{"formula": "LiCuHfBr6", "sg": "R3", "case": "+1.5% shear strain between [1-100] and [0001]", "xc": "rVV10", "lowest optical phonon at the zone centre (negative if imaginary) [cm⁻¹]": 47.83}
{"formula": "BaGeAs2O8", "sg": "C2/m", "case": "-1% biaxial strain in the (001) plane", "xc": "r²SCAN", "lowest optical phonon at the zone centre (negative if imaginary) [cm⁻¹]": 70.50}
{"formula": "SrCaNI", "sg": "R-3m", "xc": "GGA-PBEsol", "lowest optical phonon at the zone centre (negative if imaginary) [cm⁻¹]": 49.01, "mean electronic relative permittivity": 5.788, "long-wavelength refractive index (mean over directions)": 2.406, "birefringence (extraordinary less ordinary index)": -0.006}
{"formula": "Ti2VCu", "sg": "P42/mmc", "case": "on the lattice of Ti2VAu", "xc": "r²SCAN", "lowest optical phonon at the zone centre (negative if imaginary) [cm⁻¹]": 124.5}
{"formula": "MgScTa", "sg": "P3m1", "xc": "HSE12", "lowest optical phonon at the zone centre (negative if imaginary) [cm⁻¹]": 113.8}
{"formula": "SnSi3", "sg": "Pmmn", "case": "-1.5% biaxial strain in the (010) plane", "xc": "GGA-PBEsol", "lowest optical phonon at the zone centre (negative if imaginary) [cm⁻¹]": 67.09}
{"formula": "HfNb2TaC4", "sg": "P2/m", "xc": "GGA-PBEsol", "lowest optical phonon at the zone centre (negative if imaginary) [cm⁻¹]": 110.5, "electron-phonon coupling constant λ": 0.629, "electrons' mean free path at 300 K [nm]": 4.988}
{"formula": "W4AlGe", "sg": "I422", "case": "on the lattice of Ta4AlGe", "xc": "r²SCAN", "lowest optical phonon at the zone centre (negative if imaginary) [cm⁻¹]": 72.78}
{"formula": "beta-GaSe", "xc": "PET-OMat-S+D3(BJ) (machine-learned potential)", "lowest optical phonon at the zone centre (negative if imaginary) [cm⁻¹]": 21.47, "mean lattice thermal conductivity at 300 K [W/(m K)]": 11.73, "lattice thermal conductivity across the c axis at 300 K [W/(m K)]": 16.91, "lattice thermal conductivity along the c axis at 300 K [W/(m K)]": 1.379, "mean lattice thermal conductivity at 300 K with a single isotope of each element [W/(m K)]": 12.22, "experiment": "GaSe (P-6m2): thermal conductivity 16.2 W/(m K) (single crystal, in the basal plane, 300 K, read from curves of Guseinov & Rasulov 1966), thermal conductivity 2 W/(m K) (single crystal, along c, 300 K, read from curves of Guseinov & Rasulov 1966)"}
{"formula": "Sb3Al2P3As2", "sg": "Imm2", "xc": "MACE-MPA-0 (machine-learned potential)", "lowest optical phonon at the zone centre (negative if imaginary) [cm⁻¹]": -40.30}
{"formula": "Ca2PtSe", "sg": "P4/mmm", "xc": "PET-MAD-S 1.6+D3(BJ) (machine-learned potential)", "lowest optical phonon at the zone centre (negative if imaginary) [cm⁻¹]": 39.87}
{"formula": "Cd2ZnSSe2", "sg": "Imm2", "xc": "r²SCAN", "lowest optical phonon at the zone centre (negative if imaginary) [cm⁻¹]": 42.64}
{"formula": "Ba2AgO3", "sg": "Immm", "xc": "MACE-MPA-0 (machine-learned potential)", "lowest optical phonon at the zone centre (negative if imaginary) [cm⁻¹]": 76.85}
{"formula": "NbTaV", "sg": "Imma", "case": "+4.5% shear strain between [100] and [001]", "xc": "GGA-PBEsol", "lowest optical phonon at the zone centre (negative if imaginary) [cm⁻¹]": 89.58}
{"formula": "SrClBr", "sg": "R-3m", "case": "-0.5% biaxial strain in the (11-20) plane", "xc": "GGA-PBEsol", "lowest optical phonon at the zone centre (negative if imaginary) [cm⁻¹]": 59.29, "mean electronic relative permittivity": 3.230, "long-wavelength refractive index (mean over directions)": 1.797}
{"formula": "tetragonal Pt2Si", "xc": "HSEsol", "lowest optical phonon at the zone centre (negative if imaginary) [cm⁻¹]": 145.3}
{"formula": "Ba2PtO4", "sg": "Pbam", "xc": "HSE12", "lowest optical phonon at the zone centre (negative if imaginary) [cm⁻¹]": 56.06}
{"formula": "SiC", "sg": "P42/mnm", "case": "-2% uniaxial strain along [100]", "xc": "GGA-PBEsol", "lowest optical phonon at the zone centre (negative if imaginary) [cm⁻¹]": 137.5, "mean lattice thermal conductivity at 300 K [W/(m K)]": 406.8, "lattice thermal conductivity across the c axis at 300 K [W/(m K)]": 347.6, "lattice thermal conductivity along the c axis at 300 K [W/(m K)]": 525.1, "mean lattice thermal conductivity at 300 K with a single isotope of each element [W/(m K)]": 445.6, "experiment": "SiC (6H, P63mc): thermal conductivity 4.9 W/(cm K) (single crystal, in the basal plane, 300 K, n-type, N impurity 1e17 per cm3, longitudinal heat flow); unstrained SiC (4H, P63mc): thermal conductivity 345 W/(m K) (single crystal, along c, 300 K, semi-insulating); unstrained SiC (phase not stated): thermal conductivity 5 W/(cm K), or 500 W/(m K) (approximate)"}
{"formula": "Mg4Si3GeN8", "sg": "P1", "case": "+2.4% uniaxial strain along [010], other dimensions held", "xc": "r²SCAN", "lowest optical phonon at the zone centre (negative if imaginary) [cm⁻¹]": 195.0, "mean electronic relative permittivity": 4.243, "long-wavelength refractive index (mean over directions)": 2.060}
{"formula": "CaZr2Pt2", "sg": "I4/mmm", "xc": "HISS", "lowest optical phonon at the zone centre (negative if imaginary) [cm⁻¹]": 109.3}
{"formula": "Rb2HOBr", "sg": "P21/m", "case": "+1% uniaxial strain along [001]", "xc": "GGA-PBEsol", "lowest optical phonon at the zone centre (negative if imaginary) [cm⁻¹]": 32.70, "mean electronic relative permittivity": 2.605, "long-wavelength refractive index (mean over directions)": 1.614}
{"formula": "LaScPt2Zn", "sg": "I-4m2", "case": "+3% biaxial strain in the (001) plane", "xc": "PET-OMAD-S (machine-learned potential)", "lowest optical phonon at the zone centre (negative if imaginary) [cm⁻¹]": 51.29}
{"formula": "InGa5Sb6", "sg": "P3m1", "case": "-1% biaxial strain in the (10-10) plane", "xc": "GGA-PBEsol", "lowest optical phonon at the zone centre (negative if imaginary) [cm⁻¹]": 25.00}
{"formula": "Pb3Cd2SeTe4", "sg": "R-3m", "xc": "DFT-LDA", "lowest optical phonon at the zone centre (negative if imaginary) [cm⁻¹]": 28.11}
{"formula": "HgCd3SeTe3", "sg": "P3m1", "xc": "Stillinger-Weber (force field)", "lowest optical phonon at the zone centre (negative if imaginary) [cm⁻¹]": 32.92}
{"formula": "La4Se3O4", "sg": "Amm2", "xc": "GGA-PBEsol", "lowest optical phonon at the zone centre (negative if imaginary) [cm⁻¹]": 32.35}
{"formula": "InGa3P3Sb", "sg": "P3m1", "case": "at 1 GPa", "xc": "r²SCAN", "lowest optical phonon at the zone centre (negative if imaginary) [cm⁻¹]": 43.96}
{"formula": "SnCdS2", "sg": "P3m1", "case": "on the lattice of SnHgS2", "xc": "GGA-PBEsol", "lowest optical phonon at the zone centre (negative if imaginary) [cm⁻¹]": 24.24}
{"formula": "Ca2PdAu", "sg": "Fm-3m", "xc": "SOGGA", "lowest optical phonon at the zone centre (negative if imaginary) [cm⁻¹]": 57.90}
{"formula": "ScIn3Se4Te2", "sg": "Cm", "xc": "r2SCAN+D3(BJ)", "lowest optical phonon at the zone centre (negative if imaginary) [cm⁻¹]": 26.43}
{"formula": "Mg2LaAg", "sg": "F-43m", "xc": "optPBE-vdW", "lowest optical phonon at the zone centre (negative if imaginary) [cm⁻¹]": 85.71}
{"formula": "Sn6O", "sg": "P-31m", "xc": "GGA-PBEsol", "lowest optical phonon at the zone centre (negative if imaginary) [cm⁻¹]": -146.1}